First-principles data

Q: What does HSE06 give for InNi6Ta (P-6m2)?
A: The DOS within ~0.2 eV of EF is 0.305 states/eV per atom.

Q: What does r2SCAN give for barium zirconium oxide (I4/mcm) (biaxially strained by +1.5% in the (001) plane) (remark: doubtful)?
A: The lowest optical-branch frequency at the BZ center (negative for an imaginary mode) is -25.20 cm-1, the average electronic part of the relative permittivity is 4.482, the directionally averaged long-wavelength refractive index is 2.117 and the extraordinary minus ordinary refractive index is 0.007.
When unstrained BaZrO3 (Pm-3m) is measured, the electronic permittivity is 4.

Task: estimate the PET-OMat-S (machine-learned potential) result for Sc2ZnAl3 (R-3m).
Answer: lowest optical-branch frequency at the BZ center (negative for an imaginary mode) 116.0 cm-1

Q: What does optB86b-vdW give for YNbO4 (P2/c)?
A: The harmonic mean of the directional hole effective masses is 1.807 m_0.

Task: estimate the SevenNet-l3i5 (machine-learned potential) result for AsBa4Sb (Cmcm).
Answer: V/N 42 Å³/atom

Q: What does r2SCAN give for AgAuCs2Te2 (Amm2)?
A: The V/N is 37 Å³/atom.

Task: estimate the HSE06 result for Ba2Cu3Ga (Pmm2).
Answer: θD from the mean sound velocity 175.5 K

Q: What does vdW-DF3-opt1 give for CdI2-type hafnium(IV) selenide (uniaxial strain ∥ [1-100]: +0.8%)?
A: The lowest optical-branch frequency at the BZ center (negative for an imaginary mode) is 94.12 cm-1.

Task: estimate the HSE06 result for CuAl3P2Se2 (P-4m2).
Answer: theoretical band gap 1.9 eV

Task: estimate the BLYP+D3(BJ) result for cubic Cl3CsYb (uniaxial strain ∥ [110]: +2.4%) (remark: doubtful).
Answer: ε(0) 10

Task: estimate the r2SCAN+rVV10 result for zinc-blende mercury(II) selenide (F-43m) (uniaxial strain ∥ [111]: -1.5%).
Answer: V/N 29 Å³/atom
As measured, unstrained HgSe (F-43m) has a volume of 27.98 Å³/atom (diffraction).

Task: estimate the MACE-MPA-0 (machine-learned potential) result for Hg4SSe3 (Cm).
Answer: lowest optical-branch frequency at the BZ center (negative for an imaginary mode) 20.71 cm-1

Task: estimate the PBEsol result for AlCaSi (Imma).
Answer: bulk elastic modulus 68 GPa

Q: What does PET-OMat-S (machine-learned potential) give for Br4Cl2TeTl2 (I4/m)?
A: The lowest optical-branch frequency at the BZ center (negative for an imaginary mode) is -27.08 cm-1.

Q: What does HSE06 give for K2SeSnTe (P2_1/m)?
A: The theoretical band gap is 1.2 eV.

Q: What does revPBE0 give for F6InK2Na (I4/m) (in the unit cell of Rb2NaInF6)?
A: The theoretical band gap is 8.3 eV.